Calculated properties

Q: What does GGA-PBEsol give for Na2NbBiO6 (R-3)?
A: The enthalpy of formation is -1.88 eV/atom.

Q: What does GGA-PBE give for an atomically thin sheet of Bi2S3?
A: The wavenumber of the lowest-lying optical phonon at the Brillouin zone centre (negative if imaginary) is 36.41 cm^-1.

Q: What does r²SCAN+D3(BJ) give for Se (P21/c)?
A: The minimum first-shell distance around Se is 2.335 Å and the longest Se–neighbour distance in the first coordination sphere is 2.356 Å.

Q: What does MACE-MPA-0 (machine-learned potential) give for TaGeC2 (P3m1) (P3m1 order with 38% unlike pairs)?
A: The shear modulus (VRH average) is 61.72 GPa, the Young's modulus (Voigt–Reuss–Hill average) is 165.2 GPa, the frequency of the highest optical mode at Γ in the computed cell is 635.4 cm^-1 and the energy relative to the ordered P63mc structure is -11.41 meV atom⁻¹.

Task: estimate the SevenNet-0 (machine-learned potential) result for Sr2CeWS6 (P4/mmm) (at 2 gigapascals).
Answer: mean atomic volume 24.9 Å³/atom

Task: estimate the GGA-PBE result for KMgSb (P4/nmm) (under biaxial strain of -3% in the (001) plane) (remark: without LO-TO splitting).
Answer: highest phonon wavenumber at q = 0 (without LO–TO splitting) 272 cm^-1

Task: estimate the GGA-PBE result for Mn2STe (P21/m) (-2.4% uniaxial strain along [001]).
Answer: magnetic moment per atom 0.00 μB/atom

Task: estimate the PET-OMat-S (machine-learned potential) result for Pb5C3Ge2 (R3m).
Answer: wavenumber of the lowest-lying optical phonon at the Brillouin zone centre (negative if imaginary) 12.90 cm^-1

Task: estimate the GGA-PBE result for Al2CO (R3m) (remark: without LO-TO splitting).
Answer: highest phonon wavenumber at q = 0 (without LO–TO splitting) 759 cm^-1

Q: What does PBE+U give for MgTiO3 (I4/mcm)?
A: The computed band-gap energy is 2.69 eV.
In experiments on MgTiO3 (geikielite, R-3), the band gap is 3.7 eV.

Task: estimate the WC result for Ru2IrNi (Pmm2) (+0.5% uniaxial strain along [100]).
Answer: density of states within about 0.2 eV of the Fermi energy 1.178 states/eV per atom and ⟨vF⟩ 3.132 10⁵ m/s

Q: What does GGA-PBEsol give for GeZr3O8 (Pmmm) (remark: doubtful)?
A: The electron effective mass m* is 0.98 m_e.

Q: What does MACE-MPA-0 (machine-learned potential) give for ordered Ge0.25Si0.75O2 (C2) (under biaxial strain of +0.5% in the (001) plane)?
A: The ΔE vs. the undeformed cell is 0.137 meV atom⁻¹ and the mean biaxial stress (tension positive) is 0.280 GPa.

Q: What does GGA-PBEsol give for SiC7 (P-43m) (+2% biaxial strain in the (001) plane)?
A: The ΔE vs. the undeformed cell is 12.83 meV atom⁻¹ and the mean biaxial stress (tension positive) is 15.25 GPa.

Q: What does GGA-PBE give for Cs2WCl6 (Fm-3m) (lattice fixed to that of Rb2WCl6)?
A: The density of states within about 0.2 eV of the Fermi energy is 1.359 states/eV per atom, the shear modulus (VRH average) is 7.00 GPa, the Young's modulus (Voigt–Reuss–Hill average) is 18.35 GPa, the elastic tensor component C11 is 22.65 GPa, the elastic tensor component C12 is 12.85 GPa and the elastic tensor component C44 is 8.89 GPa.

Q: What does r²SCAN+D3(BJ) give for Ba2TiSiO6 (Fm-3m)?
A: The VRH Poisson's ratio is 0.231, the polycrystalline longitudinal sound velocity is 7.647 km/s, the transverse elastic wave velocity in the polycrystal is 4.522 km/s and the elastic Debye temperature θD is 658.5 K.

Task: estimate the GGA-PBEsol result for InMnH3 (R3m).
Answer: density 7.174 g/cm³, mean NN distance 1.840 Å, lattice constant a 4.730 Å, c-axis length 6.193 Å and ⟨dNN⟩ (H site, 2-fold coordination) 1.737 Å

Task: estimate the GGA-PBEsol result for CuGaCl4 (Cmmm) (at 4 gigapascals).
Answer: computed min. direct gap 0.343 eV

Q: What does GW (G₀W₀@PBE) give for orthorhombic BaTiO3?
A: The computed band-gap energy is 4.02 eV.
In experiments on BaTiO3 (tetragonal, P4mm), the band gap is 3.3 eV.

Task: estimate the HSE06@PBE result for CaNb2O6 (R3) (lattice fixed to that of PbNb2O6).
Answer: computed band-gap energy 5.00 eV

Task: estimate the GGA-PBEsol result for YSc4InN6 (Cm).
Answer: enthalpy of formation -1.64 eV/atom

Task: estimate the GGA-PBEsol result for SiO2 (Cmcm) (-0.5% biaxial strain in the (100) plane).
Answer: mean atomic volume 18.9 Å³/atom
In the lab, unstrained SiO2 (P3121) shows a volume of 12.58 Å³/atom (diffraction).

Q: What does BLYP give for a sheet of WMoS4 (remark: doubtful: it includes the strain energy of another functional's geometry)?
A: The enthalpy of formation is -0.82 eV/atom.

Task: estimate the GGA-PBE result for bcc Nb.
Answer: mean atomic volume 18.0 Å³/atom
In the lab, Nb (Im-3m) shows a volume of 18.07 Å³/atom (diffraction).